[r2SCAN+rVV10] CoHf₂Te₂ [C2/m]: bulk modulus K = 35 GPa
[r2SCAN] CaIrO₃ [R3̄]: bulk modulus K = 153 GPa; vs measured: CaIrO3 (Cmcm): bulk modulus = 180.2 GPa (powder, in situ x-ray diffraction under pressure)
[r2SCAN+D4] Ra4Hg4As [P-3m1]: bulk modulus K = 17 GPa
[r2SCAN+U] AcNiF₆ [P1̄]: bulk modulus K = 77 GPa
[r2SCAN] Ag16Cd7Mn2Sn7Te24S6I2 [Cm]: bulk modulus K = 41 GPa
[r2SCAN] RuPd₇Si₄ [P4̄3m]: bulk modulus K = 182 GPa
[r2SCAN] Lu₄O₂NH₅ [P4̄2m]: bulk modulus K = 121 GPa
[r2SCAN] V2O(BO3) [Pnma]: bulk modulus K = 172 GPa
[r2SCAN+rVV10] RbIn₂Te₄ [Cmce]: bulk modulus K = 18 GPa
[r2SCAN] Mn₅FeCr₆N₁₂ [Cmmm]: bulk modulus K = 249 GPa
[r2SCAN] Ti6AlSnO [Pmn21]: bulk modulus K = 129 GPa
[r2SCAN+rVV10] Ca2V2O7 [P-1]: bulk modulus K = 75 GPa